{"compound": "C4H16Cl4FeN2", "space_group": "P2_1/c", "system": "at 0.5 GPa", "method": "r2SCAN+D3(BJ)", "volume [Å³/atom]": 10.7, "measured": "C4H16Cl4FeN2 (P21/c) at ambient pressure: volume 11.92 Å³/atom (173 K, diffraction)"}
{"compound": "Sn2InAu2Ag", "space_group": "P-4m2", "method": "DFT (LDA)", "calculated band gap [eV]": 0.00}
{"compound": "Sc5Si4", "space_group": "C2/m", "method": "DFT-r2SCAN", "density [g/cm³]": 3.314, "mean distance to the nearest neighbour [Å]": 2.608, "lattice constant a [Å]": 9.900, "lattice constant b [Å]": 4.057, "lattice constant c [Å]": 9.093, "β of the conventional cell [°]": 112.3}
{"compound": "Ca2SrBaSb2O", "space_group": "I4mm", "method": "DFT-r2SCAN", "hole mass (harmonic mean over directions) [m_e]": 0.263}
{"compound": "AlIn2BSb4", "space_group": "Amm2", "method": "DFT-r2SCAN", "density of states within about 0.2 eV of the Fermi level [states/eV per atom]": 0.044}
{"compound": "ordered RuSi0.75Ge0.25", "space_group": "R3", "method": "MACE-MPA-0 (machine-learned potential)", "bulk modulus [GPa]": 171}
{"compound": "GaCu4Y5", "space_group": "P4/mmm", "system": "uniaxially strained by +2.4% along [001]", "method": "DFT-PBEsol", "density of states within about 0.2 eV of the Fermi level [states/eV per atom]": 0.644, "uniaxial stress, positive in tension [GPa]": 2.296}
{"compound": "NbLi7O6", "space_group": "R3", "system": "+2% isotropic strain within the (11-20) plane", "method": "DFT-r2SCAN", "remark": "doubtful", "mean electron effective mass [m_e]": 2.96}
{"compound": "C4H10", "space_group": "P2_1/c", "system": "-1.2% isotropic strain within the (001) plane", "method": "SCAN0", "calculated smallest direct gap [eV]": 9.547}
{"compound": "RhBaSO6", "space_group": "P312", "method": "DFT-PBEsol", "density of states within about 0.2 eV of the Fermi level [states/eV per atom]": 0.543, "spin polarisation near the Fermi level [%]": -53.82, "largest spin moment on one atom [μB]": 0.496}
{"compound": "CdHgZnTe3", "space_group": "I4mm", "system": "at 1 GPa", "method": "BEEF-vdW", "volume [Å³/atom]": 27.9}
{"compound": "Sr3Bi2", "space_group": "R-3c", "method": "MS1", "remark": "doubtful: it includes the strain energy of another functional's geometry", "energy relative to the R-3 structure [meV/atom]": 82.23}
{"compound": "MgGeAs2", "space_group": "I-42d", "system": "at 0.5 GPa", "method": "B1WC", "calculated band gap [eV]": 1.67}
{"compound": "K2N2Cl", "space_group": "C2/m", "system": "uniaxially strained by +1.5% along [100]", "method": "DFT-r2SCAN", "lattice constant a [Å]": 7.599, "lattice constant b [Å]": 4.202, "lattice constant c [Å]": 7.977, "density [g/cm³]": 1.999, "mean distance to the nearest neighbour [Å]": 2.190, "shortest distance from K to its first shell of neighbours [Å]": 2.753}
{"compound": "SnCdPb2Te4", "space_group": "R-3m", "method": "DFT-HSE06", "calculated smallest direct gap [eV]": 0.909, "hole mass (harmonic mean over directions) [m_e]": 0.228}
{"compound": "ordered MgSn0.75Ge0.25P2", "space_group": "P1", "method": "DFT-r2SCAN", "calculated band gap [eV]": 1.71}
{"compound": "NiTi7", "space_group": "I4/mmm", "method": "DFT-HSE06", "calculated band gap [eV]": 0.00}
{"compound": "W6PtRh", "space_group": "P4/mmm", "system": "-1% uniaxial strain along [001]", "method": "DFT-r2SCAN", "mean transverse strain [%]": 0.433}
{"compound": "Pt7Cu", "space_group": "Fm-3m", "method": "MEAM (force field)", "volume [Å³/atom]": 14.7, "measured": "volume 14.77 Å³/atom (diffraction)"}
{"compound": "Co5RuW2", "space_group": "Amm2", "system": "uniaxially strained by -1.5% along [010]", "method": "DFT (LDA)", "density of states within about 0.2 eV of the Fermi level [states/eV per atom]": 0.851, "energy relative to the unstrained cell [meV/atom]": 3.946, "uniaxial stress, positive in tension [GPa]": -7.608}
{"compound": "AlLa4SbSe2", "space_group": "P2/m", "method": "DFT-PBEsol", "formation energy [eV/atom]": -1.31}
{"compound": "C14H20CuF12N2O2", "space_group": "P2/c", "system": "at 1.5 GPa", "method": "r2SCAN+D3(BJ)", "largest spin moment on one atom [μB]": 0.616}
{"compound": "ordered Si0.3Ge0.7", "space_group": "I-4m2", "system": "uniaxially strained by +1.6% along [100]", "method": "PET-OMAD-S (machine-learned potential)", "volume [Å³/atom]": 22.0}
{"compound": "ZrMnY2S6", "space_group": "R3", "system": "spin-parallel state", "method": "DD-RSH-CAM", "largest spin moment on one atom [μB]": 4.577}